First-principles data

At the phonons at Γ and the response to a field (r2SCAN+rVV10) level, Au2SbAsTe2 (space group P21/c) (temperature: 600, bands: hse06, carriers: electrons, doping: 19) shows an ε$_{static}$ as supplied to AMSET of 37.0 and an effective polar optical phonon energy of 14 meV.
According to hybrid DFT (HSE06), SnTe (space group Pnma) has a calculated energy gap of 0.47 eV. In experiments on SnTe (Fm-3m), the band gap is 0.2 eV.
At the r2SCAN+rVV10 level, the F$_{3}$NO (011) surface (space group P2$_{1}$/c) shows a specific surface energy of 0.10 J/m².
According to r2SCAN's bands fitted to HSE06's (with spin-orbit coupling), CdZnAs2P2 (space group C2221) (temperature: 600, bands: hse06, carriers: electrons, doping: 19) has a HSE06+SOC band gap of the bands used of 1.38 eV.
According to DFT (PBEsol), the (111) surface of MgHfGa2 (space group P4/mmm) has a specific surface energy of 1.21 J/m².
At the r2SCAN+U level, BeFe$_{2}$O$_{8}$Si$_{2}$Zn (space group R3) shows a cell volume per atom of 11.7 A^3/atom.
At the DFT (PBEsol) level, Nb2C (space group P-3m1) shows an E$_{form}$ of -0.54 eV/atom. As measured, Nb2C (phase not stated) has a formation enthalpy of -190 kJ/mol (298 K).
At the Boltzmann equation in r2SCAN level, H$_{9}$K$_{2}$NaNi$_{3}$ (space group R$\bar{3}$m) (remark: without scattering by spins) shows a κ$_{L}$ anisotropy (max/min) at 300 K from the r²SCAN phonon BTE of 1.87, a lattice thermal conductivity along the least conductive direction at 300 K (BTE, r2SCAN) of 6.51 W/m-K and a mean phonon thermal conductivity at 300 K calculated with the r2SCAN functional of 8.39 W/m-K.
At the DFT (r2SCAN) level, Y3AgCuAuTe6 (space group P3) (temperature: 300) shows a lattice thermal conductivity along the most conductive direction at 300 K (BTE, r2SCAN) of 0.62 W/m-K, a direction-averaged phonon thermal conductivity of the isotopically pure crystal at 300 K from the Boltzmann transport equation with r2SCAN of 0.56 W/m-K, a four-phonon contribution to the total scattering rate of heat-carrying phonons at 300 K (BTE, r2SCAN) of 24.0 %, a Λ$_{50}$ at 300 K (phonon BTE, r2SCAN) of 37.3 nm, a κ$_{ph}$,a (300 K, r2SCAN BTE) of 0.62 W/m-K and a lattice thermal conductivity along the b axis at 300 K (BTE, r2SCAN) of 0.62 W/m-K.
According to r2SCAN+D3, Pt$_{2}$Rh (space group P$\bar{3}$m1) has an E$_{form}$ of -0.01 eV/atom.
At the DFT (r2SCAN) level, Cu$_{2}$MgO$_{4}$Zr (space group P2/m) shows an incompressibility of 135 GPa.
At the hybrid DFT (HSE06) level, Ba2Mg12Ge7 (space group P-6) shows a calculated energy gap of 0.14 eV.
At the strained cells' stresses (r2SCAN) level, MoO$_{3}$ (space group R3) (temperature: 900, bands: hse06, carriers: electrons, doping: 19) shows an input longitudinal modulus for the AMSET calculation of 64 GPa.
At the r2SCAN+rVV10 level, the AgAl$_{4}$K$_{3}$O$_{8}$ (102) surface (space group P2$_{1}$/c) shows a specific surface energy of 1.33 J/m².
According to hybrid DFT (HSE06), Li5Si2B12 (space group Amm2) has a calculated energy gap of 0.07 eV.
At the DFT (r2SCAN) level, Au$_{3}$CuSi$_{2}$Te$_{8}$Zn$_{2}$ (space group P$\bar{4}$) (temperature: 300) shows a direction-averaged phonon thermal conductivity of the isotopically pure crystal at 300 K from the Boltzmann transport equation with r2SCAN of 0.35 W/m-K, a four-phonon contribution to the total scattering rate of heat-carrying phonons at 300 K (BTE, r2SCAN) of 23.7 % and a Λ$_{50}$ at 300 K (phonon BTE, r2SCAN) of 4.1 nm.
According to DFT (r2SCAN), the (10-11) surface of Mn3FeSi4 (space group R3) has a specific surface energy of 1.83 J/m².
At the r2SCAN+U level, FeSiO3 (space group C2/c) shows an E$_{form}$ of -2.48 eV/atom. Experimentally, FeSiO3 (phase not stated) has a formation enthalpy of -276 kcal/mol (298 K).
According to r2SCAN+rVV10, YBi2O4Cl (space group P4/mmm) has an E$_{form}$ of -2.31 eV/atom.
At the r2SCAN+rVV10 level, the BiNaSe$_{2}$ (001) surface (space group P4$_{1}$2$_{1}$2) shows a specific surface energy of 0.39 J/m².
According to r2SCAN+rVV10, K3Bi2InS6 (space group P-3m1) has an E$_{form}$ of -1.01 eV/atom.
According to DFT (r2SCAN), AlCuHg$_{2}$Te$_{4}$ (space group I$\bar{4}$2m) (temperature: 300) has a c-axis κ$_{lat}$ at 300 K from first-principles Boltzmann transport (r²SCAN) of 1.06 W/m-K.
According to r2SCAN+rVV10, Al$_{4}$As$_{2}$S$_{3}$ (space group Imm2) has a cell volume per atom of 22.4 A^3/atom.
According to G0W0 with spin-orbit coupling, AgBeHgInTe$_{4}$ (space group I$\bar{4}$) has a calculated energy gap of 0.86 eV.
According to DFT (r2SCAN), the BiRh$_{3}$Sn$_{2}$ (11$\bar{2}$2) surface (space group P$\bar{6}$2m) has a specific surface energy of 1.34 J/m².
According to hybrid DFT (HSE06), Bi$_{3}$LuO$_{6}$ (space group R$\bar{3}$) (wavelength: 193) has a refractive index n at 193 nm from the HSE06 band structure of 2.36 and a birefringence at 193 nm from the HSE06 band structure of 0.204.
According to GLLB-SC, As$_{2}$CsInZn (space group Pnma) has a calculated E$_{g}$,dir − E$_{g}$ (GLLB-SC) of 0.00 eV.
According to AMSET without the carriers' screening of phonons (r2SCAN's bands fitted to HSE06's, with spin-orbit coupling), Cd$_{2}$O$_{8}$Te$_{3}$ (space group P1) has an electron mobility at 900 K (AMSET) of 1 cm²/(V s), a maximum n-type power factor at 900 K (AMSET) of 1.6 μW/(cm K²), a S (AMSET, n$_{e}$ = 10¹⁹ cm⁻³, T = 900 K) of -537 μV/K, a peak n-type ZT at 900 K with an assumed lattice thermal conductivity of 0.13, an AMSET-calculated n-type mobility at 900 K along the axis with the second-highest mobility of 0.0 cm²/(V s) and a Fröhlich scattering rate for electrons in the pristine material at 900 K of 1360.2 per ps.
According to hybrid DFT (HSE06), AgKO$_{12}$Te$_{2}$V$_{2}$ (space group Cm) has a HSE06 lattice thermal conductivity in the a direction at 300 K from the phonon BTE of 1.28 W/m-K, a lattice contribution to the thermal conductivity along b at 300 K (Boltzmann transport, HSE06 hybrid functional) of 2.03 W/m-K, a c-axis lattice thermal conductivity at 300 K from the Boltzmann transport equation with HSE06 of 1.41 W/m-K, a Λ at κ$_{cum}$/κ$_{L}$ = 0.5 (HSE06 phonon BTE, 300 K) of 2.9 nm, a directionally averaged lattice thermal conductivity κ$_{L}$ of the isotopically pure crystal at 300 K from the HSE06 phonon BTE of 1.58 W/m-K and a relative contribution of four-phonon processes to the scattering of heat-carrying modes at 300 K, from the Boltzmann transport equation with HSE06 of 25.8 %.
According to DFT (r2SCAN), Ta2Nb6B (space group Cmcm) has a mass per unit volume of 10.42 g/cm^3, an energy relative to competing phases of 13 meV per atom, an atomization energy per atom of 6.90 eV/atom and a DOS(E$_{F}$) of 1.06 per eV per atom.
According to DFT (r2SCAN), the MgO$_{11}$Sb$_{4}$ (001) surface (space group C2) has a specific surface energy of 1.67 J/m².
At the r2SCAN+U level, O$_{6}$Ti$_{2}$V (space group Pmn2$_{1}$) shows an incompressibility of 189 GPa.